Simulation summary

Cs₂PbF₆ in No. 225 by PET-OMAD-S (machine-learned potential) → average volume per atom 21.9 Å3/atom
LaPt in No. 63 by PBEsol → average volume per atom 24.3 Å3/atom
Pb2ZrSnO6 in I4/m by LDA → average volume per atom 13.5 Å3/atom
Gd2AgSiP in Cmc21 by PBE+U → average volume per atom 23.1 Å3/atom
zinc-blende CdO, +0.75% biaxial strain in the (001) plane by LAK → average volume per atom 17.2 Å3/atom; vs experiment: unstrained CdO (Fm-3m): volume = 12.95 Å³/atom (diffraction)
RuCoIrPtSi₈ in No. 25, +1.2% biaxial strain in the (001) plane by r²SCAN → average volume per atom 14.7 Å3/atom
Heusler LiAg2In in Fm-3m by r²SCAN → average volume per atom 17.8 Å3/atom; vs experiment: volume = 17.72 Å³/atom (diffraction)
MoSSe in No. 186 by PBE+D3(BJ) → average volume per atom 18.4 Å3/atom
DyAlO₃ in No. 167 by PBE → average volume per atom 10.4 Å3/atom
NbCr₂MoN₄ in No. 25 by PBEsol → average volume per atom 9.1 Å3/atom
B1 VC, at 3 GPa by PET-OMAD-S (machine-learned potential) → average volume per atom 8.6 Å3/atom; vs experiment: VC (Fm-3m) at ambient pressure: volume = 9.14 Å³/atom (diffraction)
Li₄CaN₂ in No. 141, -2.4% biaxial strain in the (001) plane by PBE+D3(BJ) → average volume per atom 12.2 Å3/atom